First-principles data

rhombohedral AlCdInO4 (space group R3m) (lattice parameters set to InAlZnO4 values) was studied in GGA-PBEsol (remark: without LO-TO splitting), where its highest zone-center phonon frequency equals 812 cm⁻¹.
rhombohedral gallium monosulfide (space group R3m) (+1.2% strain applied along the [0001] axis) was studied in PET-OMAD-S+D3(BJ) (machine-learned potential), where its volume equals 20 Å³ per atom. In the lab, unstrained GaS (P63/mmc) shows a volume of 21.57 Å³/atom (diffraction).
Within r²SCAN, tetragonal LaMgO4Y (space group I4mm) is found to have a density of 5.884 g/cm³, a mean distance to the nearest neighbour of 2.072 Å, a lattice constant a of 3.829 Å, a lattice constant c of 12.17 Å and a mean distance from the Y site to its first shell of neighbours of 2.226 Å.
Within PET-MAD-S 1.6 (machine-learned potential), KGePBr2 (space group P-6m2) (at 1.5 GPa) is found to have a volume of 27 Å³ per atom.